DFT results

crystal & space group & case & theory & result & experiment \\
\hline
MoVS4 & P-6m2 & -1% uniaxial strain along [1-100] & rev-vdW-DF2 & DOS near EF (about ±0.2 eV) 0.350 states/eV per atom; spin polarization ratio near the Fermi energy -30.13 %; largest single-site spin moment (m_max) 0.630 μB; elastic strain energy 1.095 meV/atom; σ (uniaxial, tension positive) -1.889 GPa & - \\
monoclinic Zn2SSe & Cm & - & PET-OMat-S (machine-learned potential) & atomic volume 22 A^3/atom & - \\
orthorhombic Na2CrP2O8 & Pba2 & - & PBE+U & largest single-site spin moment (m_max) 2.140 μB & - \\
orthorhombic ZrHfSi2 (zirconium hafnium silicide) & Pmmm & - & r2SCAN & atomic volume 18 A^3/atom & - \\
alpha-quartz SiO2 & P3221 & - & PET-MAD-S 1.6 (machine-learned potential) & atomic volume 13 A^3/atom & volume 12.55 Å³/atom (diffraction) \\
orthorhombic TaRuCN & Pmm2 & at 4 GPa & PBE & DOS near EF (about ±0.2 eV) 0.361 states/eV per atom; average Fermi velocity 2.719 10⁵ m/s & - \\
MoReS2Se2 & Cm & - & LAK & DOS near EF (about ±0.2 eV) 0.395 states/eV per atom & - \\
trigonal NbWS2Se2 & P3m1 & +3% biaxial strain in the (0001) plane, other dimensions held & PBE+D3(BJ) & DOS near EF (about ±0.2 eV) 0.496 states/eV per atom; elastic strain energy 24.14 meV/atom; average of the two in-plane principal stresses (tension taken as positive) 6.480 GPa & - \\
zinc blende ZnS & F-43m & - & PBE & theoretical minimum direct energy gap 2.148 eV & band gap 3.6 eV (sphalerite) \\
trigonal S & P3221 & +1.5% uniaxial strain along [1-100] & PBE+D3(BJ) & c 4.423 Å; D_calc 2.260 g/cm³; avg. NN distance rNN 2.084 Å; smallest first-neighbour distance of sulfur 2.084 Å; longest S–neighbour distance in the first coordination sphere 2.085 Å; strain averaged over the two transverse directions -0.400 % & unstrained S (rhombic α, Fddd): density 2.07 g/cm³ (293 K) \\
monoclinic Sc5Al2P7 (scandium aluminum phosphide) & C2/m & - & PBE & theoretical band gap 0.0 eV & - \\
cubic Sn5Ge3 (tin germanide) & P-43m & - & PBEsol & DOS near EF (about ±0.2 eV) 0.060 states/eV per atom & - \\